Simulation summary

NiSnTa2O8 (space group C2/m) by PET-OMat-S (machine-learned potential) → isotropic shear modulus μ (Hill approximation) 43.31 GPa, modulus of elasticity (Hill average) 108.4 GPa, polycrystalline Poisson's ratio ν (Hill average) 0.251, vL (polycrystal) 4.476 km s⁻¹, isotropic aggregate VS 2.579 km s⁻¹, Debye temperature derived from elastic moduli 352.2 K
MnCoGe (space group P63/mmc), -2% (0001) biaxial strain by PBEsol → volume 11 Å³ per atom
CdSe (space group P63/mmc) by PBE → lowest Γ-point phonon frequency excluding acoustic modes (imaginary reported as negative) 51.86 cm-1
AlB5P6 (space group P-62m) by PBE+D3(BJ) → calculated energy gap 0.4 eV
L21 Ni2ZnGe, pressure: 3 GPa by PBEsol → lowest Γ-point phonon frequency excluding acoustic modes (imaginary reported as negative) 158.0 cm-1
MnFePtNi (space group Pmmm) by LAK → DOS within ~0.2 eV of EF 0.450 states/eV per atom, mean Fermi velocity ⟨vF⟩ 5.097 10⁵ m/s, spin polarization near the Fermi level -37.27 %, largest single-site spin moment (m_max) 3.855 μB
Sr3P4 (space group Fdd2) by MACE-MPA-0 (machine-learned potential) → volume 26 Å³ per atom; vs lab value: volume = 25.90 Å³/atom (diffraction)
NbTeF2 (space group P4/mmm), +3.6% (001) biaxial strain, out-of-plane dimension fixed by MACE-MPA-0 (machine-learned potential) (remark: without LO-TO splitting) → highest Γ-point phonon frequency 228 cm-1
LiBiO3 (space group R-3c), -2% (0001) biaxial strain by PBE0@PBE → calculated minimum direct band gap 2.355 eV; vs lab value: unstrained LiBiO3 (Pccn): optical gap = 1.8 eV (diffuse reflectance)
GeSb (space group Fm-3m) by PBE → polycrystalline Poisson's ratio ν (Hill average) 0.283, vL (polycrystal) 3.927 km s⁻¹, isotropic aggregate VS 2.159 km s⁻¹, Debye temperature derived from elastic moduli 244.8 K
Bi2InGaO6 (space group P-3m1) by SevenNet-l3i5 (machine-learned potential) → volume 15 Å³ per atom
PtZr (space group Pm-3m) by PBE → volume 19 Å³ per atom; vs lab value: volume = 18.13 Å³/atom (diffraction)
Zn4SnSiO8 (space group I-4), lattice fixed to that of Zn4GeSiO8 by HSE06@PBE → calculated energy gap 3.8 eV
Ruddlesden–Popper Sr3V2O7 (space group I4/mmm), [001] axis strained uniaxially by +1% by rSCAN → DOS within ~0.4 eV of EF 0.306 states/eV per atom
thortveitite-type Zn2V2O7, [100] axis strained uniaxially by -2.4% by PBEsol → electron effective mass m* 1.37 m_0
Ge3SiO8 (space group P2/m), +1% biaxial strain in the (100) plane by r2SCAN → a 4.309 Å, cell parameter along the b axis 2.855 Å, length of lattice vector c 8.815 Å, ρ_calc 5.726 g/cm^3, ⟨dNN⟩ 1.843 Å, minimum first-shell distance around Si 1.788 Å